Calculated properties

r2SCAN+SOC predicts that D022 TaNi₃ (+1.2% biaxial strain in the (100) plane) has a density of states within about 0.2 eV of the Fermi level of 0.373 states/eV per atom, a mean Fermi velocity of 4.407 10⁵ m/s, an energy relative to the unstrained cell of 2.944 meV/atom and a mean in-plane stress, positive in tension of 3.216 GPa.
MS-PBEl predicts that Mg2RuGa3 (R-3m) (-1% biaxial strain in the (0001) plane) has a density of states within about 0.2 eV of the Fermi level of 0.364 states/eV per atom, an energy relative to the unstrained cell of 2.253 meV/atom and a mean in-plane stress, positive in tension of -2.376 GPa.
r2SCAN gives Nb₃C₂ (#167) (on the lattice of Zr3C2) a density of states within about 0.2 eV of the Fermi level of 0.625 states/eV per atom.
r2SCAN predicts that HfNb₂Mo₃ (#65) (on the lattice of TaNb2Mo3) has a density of states within about 0.2 eV of the Fermi level of 0.842 states/eV per atom, a Drude plasma energy (mean over directions) of 7.379 eV and a resistivity times mean free path, ρλ (mean over directions) of 6.615 10⁻¹⁶ Ω m².
PBEsol predicts that ordered HfSi₀.₇₅Ge₀.₂₅ (#25) has a density of states within about 0.2 eV of the Fermi level of 0.353 states/eV per atom.
HSEsol predicts that AgCu8 (I4/mmm) (+2.4% biaxial strain in the (001) plane) (remark: doubtful: the k-mesh, or the interpolation on it, may be too coarse) has a density of states within about 0.2 eV of the Fermi level of 0.235 states/eV per atom.
WC gives TiW₂Co (#44) a density of states within about 0.2 eV of the Fermi level of 0.977 states/eV per atom, a mean Fermi velocity of 2.837 10⁵ m/s, a spin polarisation near the Fermi level of -3.70 % and a largest spin moment on one atom of 1.171 μB.
PBEsol predicts that ScCdNi₄ (#216) (-1% uniaxial strain along [001]) has a density of states within about 0.2 eV of the Fermi level of 0.684 states/eV per atom, an energy relative to the unstrained cell of 0.709 meV/atom and a uniaxial stress, positive in tension of -1.753 GPa.
PBEsol gives AuB (#164) a density of states within about 0.2 eV of the Fermi level of 0.366 states/eV per atom, a mean Fermi velocity of 7.605 10⁵ m/s, a Drude plasma energy (mean over directions) of 7.570 eV, a Drude plasma energy (in the basal plane) of 7.571 eV, a Drude plasma energy (along c) of 7.568 eV and a resistivity times mean free path, ρλ (mean over directions) of 7.835 10⁻¹⁶ Ω m².
AM05 gives Ca₃CoC₄ (#12) a density of states within about 0.2 eV of the Fermi level of 0.306 states/eV per atom.
HISS gives Ti₆InSn (#187) (on the lattice of Ti6InGe) a density of states within about 0.2 eV of the Fermi level of 0.459 states/eV per atom.
OFR2 predicts that ordered Sr₀.₅Ca₁.₅Cu (#99) has a density of states within about 0.2 eV of the Fermi level of 0.915 states/eV per atom.
HISS gives Ti₆Si₂C (#123) a density of states within about 0.2 eV of the Fermi level of 0.613 states/eV per atom.
r2SCAN+SOC gives Al₂ScPd₃ (#123) a density of states within about 0.2 eV of the Fermi level of 0.419 states/eV per atom.
PBEsol+SOC gives Ca2RuZnO6 (I4/m) (on the lattice of Sr2RuZnO6) a density of states within about 0.2 eV of the Fermi level of 0.422 states/eV per atom, a largest spin moment on one atom of 1.264 μB and a largest orbital moment on one atom, in size of 0.048 μB.
BEEF-vdW predicts that Ba₂Pd₃Ga (#25) has a density of states within about 0.2 eV of the Fermi level of 0.478 states/eV per atom.
r2SCAN predicts that HfZr₂VN₄ (#47) has a density of states within about 0.2 eV of the Fermi level of 0.227 states/eV per atom, a spin polarisation near the Fermi level of -16.96 % and a largest spin moment on one atom of 2.104 μB.
HISS gives Rh3Ag (Cmmm) a density of states within about 0.2 eV of the Fermi level of 0.789 states/eV per atom and a mean Fermi velocity of 5.433 10⁵ m/s.
r2SCAN+SOC predicts that MgHfAg₄ (#65) (at 1.5 GPa) has a density of states within about 0.2 eV of the Fermi level of 0.376 states/eV per atom.
r2SCAN-L gives In₄BiSb₃ (#107) (at 0.5 GPa) a density of states within about 0.2 eV of the Fermi level of 0.315 states/eV per atom.
LDA gives Ti₃S₅Se (#156) a density of states within about 0.2 eV of the Fermi level of 0.642 states/eV per atom.
LDA gives CdSb2 (I4122) (-1.5% biaxial strain in the (110) plane) a density of states within about 0.2 eV of the Fermi level of 0.105 states/eV per atom, an energy relative to the unstrained cell of 3.661 meV/atom and a mean in-plane stress, positive in tension of -1.388 GPa.
SCAN predicts that PbSi₄C (#44) has a density of states within about 0.2 eV of the Fermi level of 0.244 states/eV per atom.
r2SCAN gives NbAl2 (P6/mmm) a density of states within about 0.2 eV of the Fermi level of 0.603 states/eV per atom and a mean Fermi velocity of 4.150 10⁵ m/s.
HSE06 predicts that CuScSn (#186) (on the lattice of CuTiSn) has a density of states within about 0.2 eV of the Fermi level of 0.364 states/eV per atom.
TPSS predicts that Sc₃N₂S (#71) has a density of states within about 0.2 eV of the Fermi level of 0.229 states/eV per atom.
WC predicts that CeSH (#194) (on the lattice of CeSeH) has a density of states within about 0.2 eV of the Fermi level of 2.151 states/eV per atom, a spin polarisation near the Fermi level of 96.60 % and a largest spin moment on one atom of 0.917 μB.
LDA predicts that TiAl₂Si (#139) has a density of states within about 0.2 eV of the Fermi level of 0.461 states/eV per atom, a mean Fermi velocity of 3.662 10⁵ m/s, a Drude plasma energy (mean over directions) of 3.649 eV, a Drude plasma energy (in the basal plane) of 3.558 eV, a Drude plasma energy (along c) of 3.824 eV and a resistivity times mean free path, ρλ (mean over directions) of 15.21 10⁻¹⁶ Ω m².
rMS-RPBEl gives L21 Co₂FeAl a density of states within about 0.2 eV of the Fermi level of 0.210 states/eV per atom, a mean Fermi velocity of 7.442 10⁵ m/s, a spin polarisation near the Fermi level of 96.11 % and a largest spin moment on one atom of 2.801 μB. As measured, CoFe0.5Al0.5 (Pm-3m) has an ordered moment of 2.68 μB (film, 10 nm, for Fe, 300 K, XMCD sum rules).
r2SCAN predicts that Zn₂NiCu (#123) has a density of states within about 0.2 eV of the Fermi level of 0.374 states/eV per atom, a mean Fermi velocity of 7.125 10⁵ m/s, a Drude plasma energy (mean over directions) of 7.328 eV, a Drude plasma energy (in the basal plane) of 6.548 eV, a Drude plasma energy (along c) of 8.681 eV and a resistivity times mean free path, ρλ (mean over directions) of 8.359 10⁻¹⁶ Ω m².
r2SCAN+rVV10 gives Ru₂C (#58) (on the lattice of Co2C) a density of states within about 0.2 eV of the Fermi level of 0.777 states/eV per atom.
rev-vdW-DF2 gives Ti₂RuMoN₄ (#187) a density of states within about 0.2 eV of the Fermi level of 0.555 states/eV per atom.